Computed values

Calculations on AgCO2 (P21/c, No. 14) with HSE06 hybrid DFT yield a calculated band gap of 4.0 eV.

Calculations on LaIrO3 (Pnma, No. 62) with r2SCAN+rVV10 yield a calculated band gap of 1.1 eV.

Calculations on Li3InO3 (R-3, No. 148) with an optimally tuned hybrid with spin-orbit coupling yield a calculated band gap of 5.9 eV.

Experiment gives LaAl2 (Fd-3m) a band gap of 0 eV (a metal, no gap). With r2SCAN meta-GGA, we obtain for LaAl2 (I41/amd, No. 141) a calculated band gap of 0.0 eV.

Calculations on RbNa2Al3Ti6N12 (P-3m1, No. 164) with HSE06 hybrid DFT yield a calculated band gap of 2.1 eV.

Calculations on Cs2ZnTiS4 (Fddd, No. 70) with HSE06 hybrid DFT yield a calculated band gap of 3.4 eV.

Experiment gives GaAlO3 (alloy, R-3c) a band gap of 6.45 eV (film, XPS energy-loss onset). With HSE06 hybrid DFT, we obtain for GaAlO3 (Pna21, No. 33) a calculated band gap of 5.3 eV.

With HSE06 hybrid DFT, we obtain for ZrCl4 (P21212, No. 18) a calculated band gap of 4.4 eV.

With G0W0 with spin-orbit coupling, we obtain for Ca3GeSe3S (I-4, No. 82) a calculated band gap of 2.2 eV.

Experimentally, Ba2ZnTeO6 (R-3m) has a band gap of 3.52 eV (12-layer polytype, powder, UV-visible absorption). Calculations on Ba2ZnTeO6 (R-3m) with HSE06 hybrid DFT yield a calculated band gap of 4.0 eV.

Calculations on TlPa3O8 (P63/mmc, No. 194) with r2SCAN+rVV10 yield a calculated band gap of 1.8 eV.

With r2SCAN meta-GGA, we obtain for CsTi3O6 (Cmcm, No. 63) a calculated band gap of 0.1 eV.

With HSE06 hybrid DFT, we obtain for In3AlO6 (R3) a calculated band gap of 3.5 eV.

With r2SCAN0, we obtain for Sr3Y8CuF32 (Cm, No. 8) a calculated band gap of 7.0 eV.

Calculations on Sc2IrCu (Fm-3m, No. 225) with r2SCAN meta-GGA yield a calculated band gap of 0.0 eV.

Calculations on TiCu4Po4 (P-43m, No. 215) with HSE06 hybrid DFT yield a calculated band gap of 1.3 eV.

Calculations on Mg2Sc2Sn2O9 (P-3) with HSE06 hybrid DFT yield a calculated band gap of 4.3 eV.

Calculations on Ba3Cu2O5 (Immm, No. 71) with HSE06 hybrid DFT yield a calculated band gap of 2.3 eV.

Calculations on MgScAlO4 (P2/m, No. 10) with HSE06 hybrid DFT yield a calculated band gap of 6.0 eV.

With HSE06 hybrid DFT, we obtain for Cs3LiGe4O10 (P-421m, No. 113) a calculated band gap of 4.7 eV.

Calculations on Li4Sr3CaGa3AlN8 (Pm, No. 6) with DD-RSH-CAM with spin-orbit coupling yield a calculated band gap of 3.9 eV.

With r2SCAN+U, we obtain for CuAu2V3O12 (C2/c, No. 15) a calculated band gap of 0.8 eV.

Calculations on W3TeS5 (C2/m, No. 12) with DD-RSH-CAM with spin-orbit coupling yield a calculated band gap of 1.2 eV.

With HSE06 hybrid DFT, we obtain for Mo3SClF23 (P1, No. 1) a calculated band gap of 3.8 eV.